trisodium antimonate (Na$_3$SbO$_4$) (I$\bar{4}$3m) | SevenNet-l3i5+D3(BJ) (machine-learned potential) | volume 13 Å³ per atom [observed: Na3SbO4 (P2/c): volume 12.21 Å³/atom (diffraction)]